DFT results

- AlLuCl₆ in C2: r2SCAN+D3(BJ) formation enthalpy -2.19 eV atom⁻¹
- ScBiO₃ in R3m: r2SCAN meta-GGA reciprocal of the direction-averaged inverse hole effective mass 2.535 m_0
- Fe13Ge3 in Pm-3m, +1.5% uniaxial strain along [110]: HSEsol density of states N(E) averaged over approximately EF ± 0.4 eV 0.328 states/eV per atom, spin polarisation of the electronic states near the Fermi level -28.51 %, largest atomic spin magnetic moment 3.056 μB
- Bi₃Be₄Cs in P4/mmm: r2SCAN+D4 mean atomic volume 25.0 Å^3/atom
- SnV₂BaO₆ in P4/mmm: r2SCAN-L density of states N(E) averaged over approximately EF ± 0.2 eV 0.355 states/eV per atom, spin polarisation of the electronic states near the Fermi level 87.13 %, largest atomic spin magnetic moment 1.029 μB
- Hg₅Cu₄Mn in P4/mmm: GGA-PBEsol mean atomic volume 16.1 Å^3/atom
- Mo₈Ta in I4/mmm, at a pressure of 1.5 GPa: r2SCAN meta-GGA mean atomic volume 15.8 Å^3/atom
- Ba₂Cs₂PAs in P4mm: HSE06 hybrid DFT crystallographic density Dx 4.013 g/cm³, avg. NN distance rNN 3.324 angstrom, cell length a 5.688 angstrom, lattice parameter c 8.266 angstrom, average nearest-neighbor distance at the 4-coordinate Ba site 3.248 angstrom
- Ca₂SrTeN₄ in Pmn2₁: r2SCAN meta-GGA computed lowest direct band-gap energy E_dir 2.144 eV
- thiourea (CH₄N₂S) in Pnma, uniaxial strain ∥ [001]: +2.4%, transverse dimensions constant: HSE06+D3 computed energy band gap 4.69 eV
- SnFeU in P6̄2m: TM (remark: doubtful) mean atomic volume 18.6 Å^3/atom
- Sn₄SeS₃Te₄ in Cm, shear strain of +1.2% between the [010] and [100] directions: rev-vdW-DF2 density of states N(E) averaged over approximately EF ± 0.4 eV 0.350 states/eV per atom, strain energy 0.112 meV/atom, shear stress 0.108 GPa
- CuHf₃ in P4/mmm: GGA-PBEsol bulk elastic modulus 124 GPa
- C₇H₇ClO₄ in P1̄, at a pressure of 2 GPa: HSE06+D3(BJ) (remark: doubtful: the cell isn't fully relaxed) CBM effective mass 4.90 m_0
- orthorhombic NiGe: r2SCAN meta-GGA mean atomic volume 13.3 Å^3/atom [observed: volume 13.40 Å³/atom (diffraction)]
- Mg2SnSiN4 in I-42m, +0.5% uniaxial strain along [001]: r2SCAN meta-GGA mean atomic volume 12.1 Å^3/atom
- NbZrSr₂O₆ in C2/m: r2SCAN meta-GGA elastic-constant Debye temperature TD 478.8 K
- ZnSn₃O₄ in Amm2: rVV10 CBM effective mass 0.40 m_0
- NbC in P-6m2, +0.8% uniaxial strain along [0001]: GGA-PBEsol density of states N(E) averaged over approximately EF ± 0.2 eV 0.811 states/eV per atom, avg. Fermi velocity vF 3.703 10⁵ m/s, strain energy 1.447 meV/atom, σ_uniaxial (tensile > 0) 5.200 GPa
- Ga₂SeTe₂ in R3̄m: DFT-LDA elastic tensor component C33 50.01 GPa, elastic tensor component C44 11.25 GPa, Poisson's ratio (Hill) 0.366
- C₁₆H₁₂N₈Se₂ in P1̄, at a pressure of 3 GPa: DFT-LDA reciprocal of the direction-averaged inverse hole effective mass 2.454 m_0
- In₂AgAu₉ in I4/mmm, I4/mmm configuration, 56% heteroatomic pairs: r2SCAN meta-GGA computed energy band gap 0.00 eV
- Mo₄WSc in C2/m, under uniaxial strain of +1% in the [001] direction: GGA-PBEsol density of states N(E) averaged over approximately EF ± 0.2 eV 0.668 states/eV per atom, strain energy 1.556 meV/atom, σ_uniaxial (tensile > 0) 3.102 GPa
- NbW3S3Se5 in P3m1: GFN1-xTB (tight binding) density of states N(E) averaged over approximately EF ± 0.4 eV 0.349 states/eV per atom